formula; symmetry; case; theory; remark; result; measured
MnCuS2; R-3m; -; DFT (PBEsol); doubtful; "spin-orbit-induced magnetic anisotropy energy (positive for an easy axis) -0.104 meV atom⁻¹; E_MCA/V (easy axis positive) -1.066 MJ/m³"; -
CrV3P4; Pm; -2% biaxial strain in the (001) plane; r2SCAN meta-GGA; -; calculated energy gap 0.00 eV; -
TaFe6In; P4/mmm; -; PET-OMat-S (machine-learned potential); without LO-TO splitting; highest-frequency Γ mode without LO–TO splitting 278 cm^-1; -
In2GaAlSb4; Amm2; -0.5% isotropic strain within the (001) plane; r2SCAN meta-GGA; -; "length of lattice vector a 4.474 Å; b 8.938 Å; unit cell dimension c 12.77 Å; mass density 5.290 g cm⁻³; mean nearest-neighbour distance 2.714 Å; minimum first-shell distance around Sb 2.678 Å"; -
TaV2Ge2; P4/mbm; +2% uniaxial strain along [100], other dimensions held; DFT-LDA; -; "N(E) within ~0.2 eV of EF 0.828 states/eV per atom; E_strained − E_unstrained 2.602 meV atom⁻¹; σ (uniaxial, tension positive) 4.212 GPa"; -
Pd3AuIn5Sn3; Cm; -; SevenNet-0 (machine-learned potential); -; "arithmetic mean of the Voigt and Reuss shear moduli 12.41 GPa; Hill Young's modulus EH 34.99 GPa; νH 0.410; isotropic aggregate VP 3.078 km/s; S-wave velocity of the polycrystalline material 1.204 km/s; θD from the mean sound velocity 142.1 K"; -
In7P5As2; I-4m2; -; MACE-MPA-0+D3(BJ) (machine-learned potential); -; E_form -0.18 eV atom⁻¹; -
BeHg2Te2Se; Cm; -; PET-MAD-S 1.6 (machine-learned potential); without LO-TO splitting; highest-frequency Γ mode without LO–TO splitting 478 cm^-1; -
CoCu2Al3; P-3m1; -; MACE-MPA-0 (machine-learned potential); -; lowest optical phonon frequency at Γ (imaginary shown as negative) 99.69 cm^-1; -
Fe2Mn3Pt2Ni; Pmm2; -; PBEsol+DMFT; -; "maximum long-time d-shell magnetic moment in the paramagnetic phase 3.268 μB; largest instantaneous d-shell moment m_inst 3.498 μB"; -
Rb3KCu2Sb2; Pm; -; HSE06 hybrid DFT; -; electron effective mass m* 0.25 m_0; -
Cd3Zn5Se4Te4; R3m; -; Stillinger-Weber (force field); -; "elastic stiffness constant C44 23.02 GPa; νH 0.311; isotropic aggregate VP 4.008 km/s; S-wave velocity of the polycrystalline material 2.101 km/s; θD from the mean sound velocity 232.5 K"; -
CaNi2GeSi; P4/nmm; -; DFT (PBEsol); -; lowest optical phonon frequency at Γ (imaginary shown as negative) 90.74 cm^-1; -
Pb5Se2S2Te; Immm; -; r2SCAN meta-GGA; -; atomic volume 29.4 A^3/atom; -
BaSr3O8; Pmm2; -; DD-r2SCANH; -; "R at 589 nm 4.959 %; RI at 589 nm 1.573; extinction coefficient k at 589 nm 0.000; RI at 193 nm 1.753; extinction coefficient k at 193 nm 0.005"; -
nickel niobate; P-421m; -; MACE-MPA-0 (machine-learned potential); -; atomic volume 12.0 A^3/atom; NiNb2O6 (Pbcn): volume 11.16 Å³/atom (diffraction)
Pt7Pd; Fm-3m; under 12 GPa pressure; OFR2; -; atomic volume 14.5 A^3/atom; -
La2Al3LuO9; P3m1; -; r2SCAN meta-GGA; -; atomic volume 12.0 A^3/atom; -
IrBiTe; Pmn21; -; DFT (PBEsol); without LO-TO splitting; highest-frequency Γ mode without LO–TO splitting 201 cm^-1; -
SrPbHfNbO6; P4/nmm; -; PBEsol+DMFT; -; "maximum long-time d-shell magnetic moment in the paramagnetic phase 0.386 μB; largest instantaneous d-shell moment m_inst 1.480 μB; ratio of the quasiparticle effective mass to the band mass 1.359"; -
Ta4Au; Fmmm; +0.8% isotropic strain within the (001) plane; r2SCAN meta-GGA; -; "maximum first-shell bond length around gold 3.474 Å; relative change in the (001) interplanar spacing -0.858 %"; -
RbKCu2F6; I422; under 4 GPa pressure; DFT (PBEsol); -; atomic volume 12.5 A^3/atom; -
VMnCo4Ga2; R3m; R3m ordered phase, 25% dissimilar pairs; r2SCAN meta-GGA; -; "N(E) within ~0.4 eV of EF 0.514 states/eV per atom; spin polarization near the Fermi level 32.34 %; maximum local spin moment 3.392 μB; total energy with respect to the R-3m configuration with 100% unlike-atom pairs 61.09 meV atom⁻¹"; -
La2Pd4GaAl3; P-4m2; -3.6% [001] uniaxial strain; LDA+SOC; -; atomic volume 18.6 A^3/atom; -